Computed values

At the PBEsol level, Cu2Ga2STe3 (C2) (sheared by +3.6% between the [100] and [010] axes) shows an E_strained − E_unstrained of 3.970 meV per atom and a σ_shear of 1.450 GPa.
At the PET-OMat-S+D3(BJ) (machine-learned potential) level, MgHgTe2 (P-4m2) (+1% biaxial strain in the (001) plane, other dimensions held) shows an E_strained − E_unstrained of 1.679 meV per atom and a mean in-plane stress (negative in compression) of 0.780 GPa.
At the r²SCAN+D3(BJ) level, Ca2LaO2 (R-3m) shows a computed energy gap of 0.00 eV.
At the BLYP level, LiInO2 (I41/amd) shows a computed lowest direct bandgap of 1.928 eV.
At the N12-SX level, V7Pt (Im-3m) shows a DOS near E_F (about ±0.2 eV) of 0.644 states/eV per atom.
At the GFN1-xTB (tight binding) level, In2Ga4PAs5 (Pmm2) (uniaxial [001] strain of -3.6%) shows a volume per atom of 24.0 Å^3/atom.
According to PBEsol, LiAgO2 (C2/c) has a low-frequency dielectric constant of 13.5.
At the PBEsol level, HgCd3S2Se2 (Pmm2) shows an elastic-constant Debye temperature T_D of 184.2 K.
According to HSEsol, PtTe5 (P2/m) has an elastic-constant Debye temperature T_D of 199.6 K.
At the PBEsol level, Be4CdZn3S8 (P3m1) shows a directionally averaged long-wavelength refractive index of 2.405 and a birefringence n_∥ − n_⊥ relative to the optic axis of 0.094.
At the MS-PBEl level, SnHfSi2O7 (C2) shows a formation energy of -2.61 eV per atom.
According to PBEsol, OsBi2 (Pnnm) has a volume per atom of 23.8 Å^3/atom.
According to r²SCAN+rVV10, tetradymite-type Sb2SeTe2 has a volume per atom of 31.0 Å^3/atom. As measured, it has a volume of 30.32 Å³/atom (302 K, diffraction).
According to r2SCAN, Sc2PdAg (P4/mmm) has a DOS near E_F (about ±0.2 eV) of 0.753 states/eV per atom and an avg. Fermi velocity v_F of 5.076 10⁵ m/s.
At the PBEsol level, CsCaCO3F (P-6m2) shows a volume per atom of 15.9 Å^3/atom. In the lab, CsCaCO3F (P-62m) shows a volume of 16.19 Å³/atom (293 K, diffraction).
At the MS2 level, MnRu3Sn8 (P422) shows a DOS near E_F (about ±0.4 eV) of 0.526 states/eV per atom, a spin polarization near the Fermi level of -22.18 % and a largest local magnetic moment (spin contribution) of 3.671 μ_B.
At the r2SCAN level, Mg3V2O8 (magnesium orthovanadate) (Cmce) shows a lowest zone-center optical phonon frequency (negative if imaginary) of 143.8 1/cm, a direction-averaged optical dielectric constant of 3.559 and a directionally averaged long-wavelength refractive index of 1.887.
According to SevenNet-0 (machine-learned potential), TlNO3 (R3m) has a volume per atom of 18.1 Å^3/atom. As measured, TlNO3 (Pnma) has a volume of 15.61 Å³/atom (300 K, diffraction).
At the r2SCAN level, Cd2Zn5S4Se3 (R3m) shows a density of 4.833 g/cm3, an average nearest-neighbor distance of 2.416 Å, an a-axis length of 3.972 Å, a unit-cell parameter c of 69.17 Å and a Cd-site bond length averaged over the 4 nearest neighbours of 2.539 Å.
According to vdW-DF-C09, ZrAgNi4 (F-43m) has a volume per atom of 12.9 Å^3/atom.
At the r2SCAN level, Cd2OS (I-42d) shows a formation energy of -0.97 eV per atom.
At the HSE06 level, antiperovskite Ca3SnO (biaxial ε_∥ = +2.25%, (110) plane) shows a lowest zone-center optical phonon frequency (negative if imaginary) of 98.22 1/cm.
According to r2SCAN, In4Ni4BiSb3 (P-43m) has a lowest zone-center optical phonon frequency (negative if imaginary) of 58.80 1/cm.
At the PBEsol level, ordered AlAs0.25Sb0.75 (P3m1) shows an elastic stiffness constant C33 of 117.5 GPa, an elastic stiffness constant C44 of 23.64 GPa, a Poisson's ratio (Hill) of 0.279, an empirically predicted hardness H_V of 4.443 GPa, a v_L (polycrystal) of 4.833 km s⁻¹ and a transverse acoustic velocity v_T in polycrystalline form of 2.675 km s⁻¹.